Simulation summary

trigonal Cd5ZnSe5Te in P3; Stillinger-Weber (force field); volume per atom 27.8 Å³/atom
rhombohedral V2PSe2 in R-3m; rev-vdW-DF2; enthalpy of formation -0.66 eV/atom
Cd2TeSO8 in P-4m2, at 1 GPa; SOGGA (remark: doubtful: the cell may not be fully relaxed); volume per atom 26.6 Å³/atom
tetragonal C2HgN2 in I-42d, +4.5% shear, axes [110] and [001]; DSH; theoretical E_g (direct) 8.715 eV
tetragonal In2GaTe2S in P4mm; LAK; optical reflectance for 589 nm light 31.62 %; RI at 589 nm 2.733; extinction coefficient k at 589 nm 1.433; RI at 193 nm 1.198; extinction coefficient k at 193 nm 2.144
tetragonal Ca3AsClBr2 in P4/mmm; r²SCAN; volume per atom 28.9 Å³/atom
ZrCr6Ge6 in P6/mmm, -0.75% uniaxial strain along [0001]; r²SCAN; theoretical VBM–CBM gap 0.00 eV
tetragonal Mg2HfGa in P4/mmm; GGA-PBEsol; enthalpy of formation -0.17 eV/atom
monoclinic LuCoGaO4 in Cm; r²SCAN; magnetic moment per atom 0.00 μB/atom
Ni4AgSe8 in F-43m; optB88-vdW; theoretical VBM–CBM gap 0.00 eV
fergusonite YNbO4 in C2/c, -0.75% biaxial strain in the (010) plane; CHGNet 0.3.0 (machine-learned potential); volume per atom 12.7 Å³/atom; vs measured: unstrained YNbO4 (C2/c): volume 12.22 Å³/atom (diffraction)
orthorhombic In2AlAs3 in Cmcm; HSE; N(E) within ~0.4 eV of E_F 0.376 states/eV per atom